Computed values

Ac2CoSi in P-3m1 / r²SCAN+rVV10 / average volume per atom: 29.4 Å³/atom
Os₁₀Ta₃Hf₂Sc₅ in R-3m / r²SCAN / average volume per atom: 16.3 Å³/atom
LiLaOTe in P4/nmm / r²SCAN+rVV10 / average volume per atom: 21.4 Å³/atom
SnGdI₈O₂₃Cl in P1 / r²SCAN+rVV10 / average volume per atom: 16.4 Å³/atom
GaZnGeN₃ in Cc / r²SCAN+rVV10 / average volume per atom: 11.3 Å³/atom
AlCd₂SbCl₄ in I4₁/a / r²SCAN+rVV10 / average volume per atom: 29.6 Å³/atom
Ba₂(SO₄)₂·H₂O in P2₁/m / r²SCAN / average volume per atom: 13.7 Å³/atom
HoInTe2 in R-3m / r²SCAN+rVV10 / average volume per atom: 32.8 Å³/atom
V3Pt4 in I4/mmm / r²SCAN / average volume per atom: 14.4 Å³/atom
GeTa₄Te₄ in Pbam / r²SCAN+rVV10 / average volume per atom: 26.5 Å³/atom
Mo₃Bi₂O₁₂ in Pba2 / r²SCAN / average volume per atom: 17.6 Å³/atom [measured: Mo3Bi2O12 (P21/c): volume = 14.13 Å³/atom (296 K, diffraction)]
BiPbLa₂ in Cmcm / r²SCAN / average volume per atom: 35.5 Å³/atom